crystal  space group  system  measured  theory  remark  result
Ge1 Nb4 Te8  Imm2, no. 44  (110)-oriented surface  -  DFT (r2SCAN)  -  γ_surf 0.30 J/m^2
Ga4BiAs3  P-43m  -  -  r²SCAN+rVV10  -  mean atomic volume 24.6 Å^3/atom
Cr4GaGeC2  P63/mmc  -  -  DFT (r2SCAN)  the magnetic order is undecided  magnetization M 0.00 μB/atom
Ga1 O3 V1  P-1, no. 2  -  -  r²SCAN+U  -  mean atomic volume 10.9 Å^3/atom
NbAsO3  P-1  -  -  r²SCAN+rVV10  -  calculated density 5.03 g/cm³; formation energy ΔEcp relative to the most competing phases 40 meV atom⁻¹; N(EF) 0.00 per eV per atom
Mg1 O6 Si2 V1  C2/c, no. 15  -  -  r²SCAN+U  -  magnetization M 0.00 μB/atom
Al1 Mn3 Ti2  P63/mmc, no. 194  (10-13)-oriented surface  -  DFT (r2SCAN)  -  γ_surf 2.01 J/m^2
ordered MoFeGe0.25Si0.75  Pmn21, no. 31  -  -  DFT-PBEsol  -  bulk modulus B0 258 GPa
Mn1 O5 Sc1 Th1  P21/c, no. 14  -  -  r²SCAN+U  -  max. atomic moment 3.23 μB; Js 0.00 T; ferromagnetic stabilization energy relative to the lowest competing magnetic order -7.4 meV per magnetic atom
Ca3 O2  Cmcm, no. 63  -  -  DFT (r2SCAN)  -  mean atomic volume 19.8 Å^3/atom
TaCo3CuAs4  P21/m  -  -  r²SCAN+rVV10  the magnetic order is undecided  max. atomic moment 0.46 μB; Js 0.05 T; absolute spin polarisation at the Fermi level 18 %; ferromagnetic stabilization energy relative to the lowest competing magnetic order 0.0 meV per magnetic atom
RbK3Na2Al2H12  P4/nmm  -  -  DFT (r2SCAN)  -  calculated density 1.97 g/cm³; formation energy ΔEcp relative to the most competing phases 1 meV atom⁻¹; cohesive energy 2.37 eV/atom
ScOs2As  Fm-3m  -  -  r²SCAN+rVV10  -  heat of formation -0.10 eV/atom
Be1 Lu2 O4  I-42d, no. 122  -  -  DFT (r2SCAN)  -  G-modulus 80 GPa; tensile modulus 207 GPa
Ge1 Y7  P21/c, no. 14  -  -  DFT (r2SCAN)  -  calculated density 4.58 g/cm³; formation energy ΔEcp relative to the most competing phases 42 meV atom⁻¹; cohesive energy 4.36 eV/atom; N(EF) 0.64 per eV per atom
Co1 O1  P42/mnm, no. 136  -  Co1 O1 (Fm-3m): bulk modulus 180 GPa (in the paramagnetic phase)  r²SCAN+U  -  bulk modulus B0 135 GPa
Ag1 Ga2 O6 Zr1  P21/m, no. 11  -  -  DFT (r2SCAN)  the magnetic order is undecided  max. atomic moment 0.45 μB; Js 0.10 T; absolute spin polarisation at the Fermi level 100 %; ferromagnetic stabilization energy relative to the lowest competing magnetic order 2 meV per magnetic atom
P3 Re2 Ru1 Zn2  Pm, no. 6  -  -  r²SCAN+rVV10  -  calculated density 10.13 g/cm³; formation energy ΔEcp relative to the most competing phases 91 meV atom⁻¹; cohesive energy 4.90 eV/atom; N(EF) 0.25 per eV per atom
Fe4 Ge2 Rh2 Si4 Y3  I4/mmm, no. 139  double counting: fixed, bands: pbesol, kelvin: 600  -  PBEsol+DMFT at 600 K with a fixed double counting, paramagnetic  -  PM-state E_gap (DMFT) 0.0 eV; mass enhancement m*/m from DFT+DMFT 2.70; DMFT Sommerfeld coefficient per mole of formula units 101.0 mJ/(mol K²); maximum persistent local moment μ_loc (one Cartesian component, paramagnetic DMFT) 1.40 μB; largest equal-time local moment ⟨m_z²⟩^(1/2) from dynamical mean-field theory (DMFT) 2.15 μB
Fe2PdSn  F-43m  -  -  DFT (r2SCAN)  -  magnetization M 1.40 μB/atom
Co1 Fe1 Li3 S4  Cm, no. 8  -  -  DFT (r2SCAN)  -  mean atomic volume 18.2 Å^3/atom
Nb4 O5  P42/nmc, no. 137  -  -  DFT (r2SCAN)  -  max. atomic moment 0.17 μB; Js 0.00 T; ferromagnetic stabilization energy relative to the lowest competing magnetic order -13 meV per magnetic atom
Cr3 O10 W2  P42nm, no. 102  -  -  a study of an altermagnet's splitting in HSE06 (with r²SCAN+U's k-mesh correction)  from a coarse k-mesh  HSE06-calculated average altermagnetic (AM) splitting of opposite-spin bands 0.237 eV
Ni1 O6 W2  Pbcn, no. 60  -  -  r²SCAN+U  -  heat of formation -1.93 eV/atom